Crystal, Space group, Case, Functional, Remark, Result, observed
Rh4Ru, R-3m, "(10-11) surface, 6.9 Å slab", OFR2, -, mean density of states in a window of roughly ±0.2 eV centred on E_F 1.468 states/eV per atom, -
VLuO4, -, "film, in (001) orientation,, thickness t ≈ 8 Å (ordered-cell indices), S substitution at the outermost O sites", HSE12s, -, EA 5.3 eV, -
Cd2Cu2Ba2S5, C2/m, -, r2SCAN+rVV10, -, calculated maximum bandgap in the neighbourhood of the Fermi energy 1.545 eV; calculated occupied-unoccupied gap 1.545 eV, band gap 2.21 eV (UV-vis diffuse reflectance)
Al4ZrSiO10, Amm2, -, MACE-MPA-0 (machine-learned potential), doubtful: the cell and its end members may not have kept one structure, enthalpy of mixing ΔH_mix from the Cmcm end members Al2SiO5 and Al2ZrO5 20.84 meV atom⁻¹, -